SevenNet-0 (machine-learned potential) run on AlFeLa2O6 [No. 123] (remark: without LO-TO splitting) finished: top zone-centre optical mode = 646 cm⁻¹
rev-vdW-DF2 run on CdCl2-type NiCl2 [R-3m] (remark: without LO-TO splitting) finished: top zone-centre optical mode = 261 cm⁻¹
PBEsol run on HfSrO3 [No. 221], at 20 GPa (remark: without LO-TO splitting) finished: top zone-centre optical mode = 734 cm⁻¹
PBE run on PbGe2Te3 [No. 164] (remark: without LO-TO splitting) finished: top zone-centre optical mode = 150 cm⁻¹
PET-OMat-S+D3(BJ) (machine-learned potential) run on ordered In0.5Ga0.5S [No. 186] (remark: without LO-TO splitting) finished: top zone-centre optical mode = 318 cm⁻¹
PBE+D3(BJ) run on PtHfSe4 [No. 164] (remark: without LO-TO splitting) finished: top zone-centre optical mode = 228 cm⁻¹
PBEsol run on wurtzite AlN, +2% uniaxial strain along [11-20] (remark: without LO-TO splitting) finished: top zone-centre optical mode = 710 cm⁻¹; vs experiment: AlN (F-43m): highest zone-centre phonon = 646 cm⁻¹ (film, infrared spectroscopic ellipsometry)
LDA run on AlBNP [P3m1], +2% biaxial strain in the (0001) plane (remark: without LO-TO splitting) finished: top zone-centre optical mode = 855 cm⁻¹
PBE+D3(BJ) run on CuAu-ordered In0.5Ga0.5P [No. 115] (remark: without LO-TO splitting) finished: top zone-centre optical mode = 339 cm⁻¹; vs experiment: In0.5Ga0.5P (alloy, F-43m): highest zone-centre phonon = 372 cm⁻¹ (infrared transmission)
r2SCAN run on ordered AlAs0.5Sb0.5 [No. 156] (remark: without LO-TO splitting) finished: top zone-centre optical mode = 374 cm⁻¹
GFN1-xTB (tight binding) run on wurtzite InN [No. 186], -2.25% biaxial strain in the (10-10) plane, other dimensions held (remark: without LO-TO splitting) finished: top zone-centre optical mode = 454 cm⁻¹; vs experiment: InN (F-43m): highest zone-centre phonon = 457 cm⁻¹ (film, Raman scattering)
MACE-MPA-0 (machine-learned potential) run on 2H-SiC [P63mc], +2% biaxial strain in the (11-20) plane (remark: without LO-TO splitting) finished: top zone-centre optical mode = 792 cm⁻¹; vs experiment: unstrained SiC (3C (zinc blende), F-43m): highest zone-centre phonon = 797.5 cm⁻¹ (292 K, FTIR reflectance)